Computed values

We ran HSE06 on Mg$_2$Hg$_2$Sr (I4/mmm) and found that its density of states within about 0.2 eV of the Fermi level is 0.483 states/eV per atom.
We ran AM05 on AlInS$_2$ (I4/mcm) and found that its density of states within about 0.2 eV of the Fermi level is 0.066 states/eV per atom.
We ran HISS+SOC on GaZn$_3$Ba (I4mm) and found that its density of states within about 0.2 eV of the Fermi level is 0.431 states/eV per atom.
We ran r²SCAN on ZnNiY$_2$ (P4/mmm) (lattice fixed to that of Y$_2$AuZn) and found that its density of states within about 0.2 eV of the Fermi level is 0.644 states/eV per atom and its mean Fermi velocity is 4.740 10⁵ m/s.
We ran LDA (VWN) on GaZnTiTa (I-4m2) (lattice fixed to that of ZrTiZnGa) and found that its density of states within about 0.2 eV of the Fermi level is 0.642 states/eV per atom and its mean Fermi velocity is 3.915 10⁵ m/s.
We ran r²SCAN on ScPtPdIn (F-43m) and found that its density of states within about 0.2 eV of the Fermi level is 0.449 states/eV per atom and its mean Fermi velocity is 7.090 10⁵ m/s.
When NbTa$_2$N$_3$ (Amm2) is calculated with HSE06, the density of states within about 0.2 eV of the Fermi level is 0.024 states/eV per atom.
When Na$_5$Ge$_2$ (R-3m) is calculated with PBEsol, the density of states within about 0.2 eV of the Fermi level is 0.269 states/eV per atom, the shear modulus (Hill average) is 10.06 GPa, the Young's modulus (Hill average) is 25.86 GPa, the elastic constant C11 is 44.92 GPa, the elastic constant C12 is 14.96 GPa and the elastic constant C13 is 2.30 GPa.
We ran r2SCAN+SOC on LaCu2SnGe (I4mm) and found that its density of states within about 0.2 eV of the Fermi level is 0.294 states/eV per atom.
We ran PBEsol on LaCaSe$_2$ (R-3m) and found that its density of states within about 0.2 eV of the Fermi level is 0.418 states/eV per atom, its mean Fermi velocity is 5.456 10⁵ m/s, its shear modulus (Hill average) is 34.83 GPa, its Young's modulus (Hill average) is 88.17 GPa, its elastic constant C11 is 106.9 GPa and its elastic constant C12 is 32.31 GPa.
We ran HSE06 on Y$_2$SiSe (I4$_1$/amd) and found that its density of states within about 0.2 eV of the Fermi level is 0.099 states/eV per atom.
When Pd$_2$PtMg (P4/mmm) is calculated with HSE06, the density of states within about 0.2 eV of the Fermi level is 0.628 states/eV per atom, the mean Fermi velocity is 5.027 10⁵ m/s, the shear modulus (Hill average) is 50.11 GPa, the Young's modulus (Hill average) is 135.7 GPa, the elastic constant C11 is 193.3 GPa and the elastic constant C12 is 127.6 GPa.
When L11 PdPt is calculated with PBEsol+SOC, the density of states within about 0.2 eV of the Fermi level is 1.764 states/eV per atom.
When MnP-type NiSi (Pnma) (+2% uniaxial strain along [100]) is calculated with r²SCAN, the density of states within about 0.2 eV of the Fermi level is 0.244 states/eV per atom, the energy relative to the unstrained cell is 2.896 meV/atom and the uniaxial stress, positive in tension is 4.019 GPa.
When Pt$_3$Hf$_2$Ca (P4/mmm) is calculated with HSE06, the density of states within about 0.2 eV of the Fermi level is 0.460 states/eV per atom.
We ran rVV10 on NbZrSe$_2$Te$_2$ (P2/m) and found that its density of states within about 0.2 eV of the Fermi level is 0.562 states/eV per atom, its shear modulus (Hill average) is 22.22 GPa, its Young's modulus (Hill average) is 55.05 GPa and its Poisson's ratio (Hill average) is 0.239.
When ScTaP2 (R-3m) is calculated with LDA, the density of states within about 0.2 eV of the Fermi level is 0.376 states/eV per atom and the mean Fermi velocity is 5.109 10⁵ m/s.
When Zn$_2$RhCa (R3m) is calculated with WC, the density of states within about 0.2 eV of the Fermi level is 0.502 states/eV per atom and the mean Fermi velocity is 4.624 10⁵ m/s.
When NiAl (C2/m) is calculated with r²SCAN, the density of states within about 0.2 eV of the Fermi level is 0.361 states/eV per atom, the mean Fermi velocity is 5.008 10⁵ m/s, the shear modulus (Hill average) is 82.42 GPa, the Young's modulus (Hill average) is 212.6 GPa, the energy relative to the CsCl type structure is 92.10 meV/atom and the Poisson's ratio (Hill average) is 0.290. In experiments on NiAl (Pm-3m), the Poisson's ratio is 0.31 (single crystal, aggregate average of measured single-crystal constants). In experiments on NiAl (B2, Pm-3m), the Young's modulus is 206 GPa. In experiments on NiAl (Pm-3m), the shear modulus is 76 GPa.
When SnRh$_3$ (Pm-3m) is calculated with r²SCAN, the density of states within about 0.2 eV of the Fermi level is 0.926 states/eV per atom, the mean Fermi velocity is 3.530 10⁵ m/s, the Drude plasma energy (mean over directions) is 4.979 eV, the resistivity times mean free path, ρλ (mean over directions) is 8.732 10⁻¹⁶ Ω m² and the energy relative to the P63/mmc structure is 21.59 meV/atom.
When GaSH (P-6m2) is calculated with HSE06, the density of states within about 0.2 eV of the Fermi level is 0.181 states/eV per atom and the mean Fermi velocity is 9.948 10⁵ m/s.
When Nb4AlSiN2 (P-6m2) is calculated with r²SCAN, the density of states within about 0.2 eV of the Fermi level is 0.381 states/eV per atom.
We ran r²SCAN on La2CuNi2 (Immm) and found that its density of states within about 0.2 eV of the Fermi level is 0.773 states/eV per atom, its Drude plasma energy (mean over directions) is 3.819 eV and its resistivity times mean free path, ρλ (mean over directions) is 13.28 10⁻¹⁶ Ω m².
We ran r²SCAN on Hf4In2CO (P-3m1) and found that its density of states within about 0.2 eV of the Fermi level is 0.450 states/eV per atom.